PBEsol run on Li2ClBr (P4/mmm), neutral Cl-on-Br antisite, 32-atom cell, from the pure elements (remark: doubtful: it includes the strain energy of another functional's geometry) finished: formation enthalpy = -0.4 eV
HSE06 run on Bi2GeO5 (Cmc21), neutral O vacancy (1-fold site), 32-atom cell finished: calculated widest band gap in the vicinity of the Fermi level = 3.403 eV, calculated E_LUMO − E_HOMO = 3.403 eV [expt.: Bi2GeO5 (orthorhombic, Cmc21): optical gap 3.35 eV (powder, nanostructure, from absorption edge near 370 nm, nanosheet microflowers, UV-vis diffuse reflectance)]
r²SCAN run on TiGeSi (C2/c, #15), (001) slab, slab thickness = 4.3 Å finished: work function = 3.8 eV
LDA run on Ge2SSe (Cm, #8), (010) slab, slab thickness = 7.7 Å finished: IP = 5.3 eV [expt.: Ge2SSe (alloy, Pnma): ionisation energy 5.6 eV (XPS)]
PBEsol run on Ta2YLaO8 (P2, #3), W_Ta defect (site 1 of 2), 1/4 substitution finished: unit-cell parameter a = 5.189 angstrom, b-axis length = 5.539 angstrom, c lattice constant = 5.388 angstrom, average nearest-neighbor distance at the 6-coordinate dopant site = 2.009 angstrom, change in average atomic volume = -0.251 %
PBE run on Zn4CdS3Te2 (R3m, #160) finished: mean atomic volume = 25 Å3/atom
PET-OMAD-S (machine-learned potential) run on CdMgSe2 (P6_3mc, #186), (10-10) slab, slab thickness = 3.7 Å finished: E_surf = 0.3 J/m²
AM05 run on tetragonal LaC2, S_C defect, 1/16 substitution (remark: doubtful: it includes the strain energy of another functional's geometry) finished: ΔE_sub = -1.0 eV
PBE+D3(BJ) run on zinc-blende AlAs finished: calculated band gap = 1.6 eV [expt.: band gap 2.15 eV (zincblende, 300 K, indirect)]
LDA run on TiHfGeSi3 (C2, #5) finished: formation enthalpy = -0.6 eV/atom
r²SCAN run on Pt3PdGe2Si2 (Pm, #6) finished: density of states N(E) averaged over approximately E_F ± 0.4 eV = 0.251 states/eV per atom
PBE+D3(BJ) run on Hf2Se3S (P-3m1, #164) finished: directionally averaged hole effective mass (harmonic mean) = 0.292 m_e, Hill shear modulus = 26.86 GPa, E_VRH = 64.75 GPa, elastic constant C11 = 125.5 GPa, elastic constant C12 = 23.69 GPa, elastic constant C13 = 8.22 GPa
LAK run on W2Ta2Se7Te (P1, #1), Cl_Se defect (site 6 of 7), 1/14 substitution (remark: doubtful: it includes the strain energy of another functional's geometry) finished: ΔE_sub = -0.7 eV
LDA run on TiHfN2 (Pmmn, #59) finished: density of states N(E) averaged over approximately E_F ± 0.4 eV = 0.355 states/eV per atom
PET-OMat-S (machine-learned potential) run on MoWSi4 (P2_1/m, #11), (010) slab, slab thickness = 9.1 Å finished: E_surf = 2.0 J/m²
r2SCAN+D4 run on Al3InN4 (P3m1, #156), (11-20) slab, slab thickness = 8.0 Å finished: IP = 5.5 eV
PBEsol run on Zn6AuNi5 (Pmmm, #47), Co_Ni defect (next to 4 Ni and 8 Zn), 1/10 substitution finished: density of states N(E) averaged over approximately E_F ± 0.4 eV = 0.403 states/eV per atom
PBEsol run on ScGaN2 (P-4m2), O substituting for N, 12.5% O finished: unit-cell parameter a = 3.334 angstrom, c lattice constant = 4.659 angstrom, average nearest-neighbor distance at the 4-coordinate dopant site = 2.100 angstrom, change in average atomic volume = 1.127 %
MACE-MPA-0 (machine-learned potential) run on Hf6NbVN8 (P2/m) finished: formation enthalpy = -1.6 eV/atom
r²SCAN run on MoWGe2Si2 (Cmmm, #65) finished: density of states N(E) averaged over approximately E_F ± 0.4 eV = 0.148 states/eV per atom
PBEsol run on PdNa2C2 (P-3m1, #164), with -2% equibiaxial strain parallel to (0001) in the ordered crystal's frame finished: unit-cell parameter a = 4.370 angstrom, c lattice constant = 5.222 angstrom [expt.: unstrained PdNa2C2 (P-3m1): a = 4.464 Å (powder diffraction)]
PBE run on Al2W (Cmmm, #65), (100) slab, slab thickness = 7.3 Å finished: density of states N(E) averaged over approximately E_F ± 0.2 eV = 0.756 states/eV per atom
PBE run on NiPtV (Imm2, #44) finished: min. optical phonon freq. at Γ (imag. as negative) = 144.6 cm^-1
WC run on LaBO3, (010)-oriented film, thickness ~8 Å, S replacing the outermost O atoms finished: IP = 5.1 eV